With PBEsol, we obtain for a neutral gallium vacancy (14-fold site) in RuRh2Ga3 (space group P4/mmm) (pure-element reservoirs, 24-atom supercell) an energy of formation of 2.85 eV.
Calculations on a SrSn5Te6(010) slab (space group C2/m) (20.2-Å-thick slab) with HSE06 (remark: doubtful: it includes the strain energy of another functional's geometry) yield a specific surface energy of 0.30 J/m2.
Calculations on Zn4SSe2Te (space group R3m) with HSE06 yield a calculated lowest direct bandgap of 1.325 eV and a reciprocal of the direction-averaged inverse hole effective mass of 0.312 m₀.
With PBEsol, we obtain for an ordered In0.2Ga0.8As(100) slab (space group I-4m2) (4.1-Å-thick slab) a CBM depth below vacuum of 3.83 eV.
Calculations on a tellurium substitutional on selenium (site 5 of 5) in HfPt2SSe5 (space group P3m1) (1 of 20 replaced) with rMS-RPBEl (remark: doubtful: it includes the strain energy of another functional's geometry) yield a ΔE_sub of 0.78 eV.
Calculations on Mo2CoNi2Si4 (space group Imm2) with vdW-DF2 yield a ΔH_f of 0.03 eV per atom.
With HSE06, we obtain for Si substituting for C in a sheet of Nb2CSe2 (1 in 9) (remark: doubtful: the cells may differ in a second way, such as a distortion that only some of them made, so their differences needn't come from the stated change) a workfunction of 5.16 eV.
With PBEsol, we obtain for KPrTe4 (space group P4/nbm) a cell volume per atom of 33.9 Å^3/atom. Experimentally, it has a volume of 34.89 Å³/atom (diffraction).
With PBEsol, we obtain for a Rb2PdH4(100) slab (space group I4/mmm) (6.0-Å-thick slab) an E_vac − E_VBM of 4.53 eV.
Calculations on the (11-20) surface of Ti3WAl2C2 (space group P3m1) (6.0 Å film) with HSE03 (remark: doubtful: it includes the strain energy of another functional's geometry) yield a specific surface energy of 2.73 J/m2.
With LDA, we obtain for an antimony substitutional on tellurium in WMo2S5Te (space group P3m1) (1 of 7 replaced) a calculated HOMO-LUMO gap of 0.000 eV.
Calculations on the neutral vanadium self-interstitial in Mo3VTe8 (space group Pmm2) (24-atom supercell) with LDA yield a mean density of states in a window of roughly ±0.4 eV centred on E_F of 0.393 states/eV per atom, a net spin magnetic moment per cell of 0.000 Bohr magnetons and a largest on-site spin moment of 0.000 Bohr magnetons.
With r2SCAN, we obtain for Pb substituting for Ga in Zn2GaNO2 (space group Cmc21) (1 in 6) a lattice constant a of 9.757 Å, a cell length b of 5.622 Å, a unit-cell edge length c of 5.285 Å, an average of the 4 shortest interatomic distances from the doping site of 2.217 Å and a relative change in mean atomic volume of 3.238 %.
Calculations on a nitrogen substitutional on oxygen (next to 4 Cd) in ordered Mg0.2Cd0.8O (space group I-4) (1 of 20 replaced) with PBEsol+SOC yield a net spin magnetic moment per cell of 1.07 Bohr magnetons, a largest on-site spin moment of 0.409 Bohr magnetons and a max. abs. orbital moment on a single atom of 0.057 Bohr magnetons.
With optB88-vdW, we obtain for ordered FeS0.5Te0.5 (space group P4mm) a mean density of states in a window of roughly ±0.4 eV centred on E_F of 0.793 states/eV per atom.
With LDA, we obtain for a (111) film of Pd2Ni6N (about 8 Å thick (on the ordered crystal's own axes)) a workfunction of 5.40 eV.
With BEEF-vdW, we obtain for a gallium substitutional on cobalt (next to 8 Co) in Fe3Co5 (space group R-3m) (1 of 20 replaced) (remark: doubtful: it includes the strain energy of another functional's geometry) a ΔE_sub of -0.91 eV.
With PBEsol+DMFT, we obtain for a FeZn2(001) slab (space group I41/amd) (10.9-Å-thick slab) a largest local d moment surviving at long times in the paramagnet of 1.827 Bohr magnetons and a maximum equal-time d-shell moment of 2.185 Bohr magnetons.
With HSE06, we obtain for a neutral copper vacancy (site 3 of 3) in Ca2Cu4ZnGa3 (space group P-4m2) (30-atom supercell) a mean density of states in a window of roughly ±0.4 eV centred on E_F of 0.380 states/eV per atom.
Calculations on a (010) surface slab of Ti2GaGe3 (ca. 11 Å thick, in the ordered crystal's own setting, outermost Ti sites occupied by Zr) with HSE06 yield a calculated bandgap energy of 0.00 eV.
Calculations on a nanosheet of Zr2VTe6 (space group C2/m) (1L) with r²SCAN+D3(BJ) yield a net magnetization of 0.19 μ_B/atom.
With EV93, we obtain for Br substituting for Se in Cu3NbSeTe3 (space group R3m) (1 in 4) a calculated widest gap in the density of states around E_F of 0.944 eV and a calculated HOMO-LUMO gap of 0.000 eV.
With SCAN, we obtain for GaAl3SbPAs2 (space group Amm2) (remark: doubtful: the cell isn't fully relaxed) a ΔH_f of -0.46 eV per atom.
With r²SCAN+D3(BJ), we obtain for Ga3Al2NP4 (space group Cm) a reciprocal of the direction-averaged inverse hole effective mass of 0.295 m₀.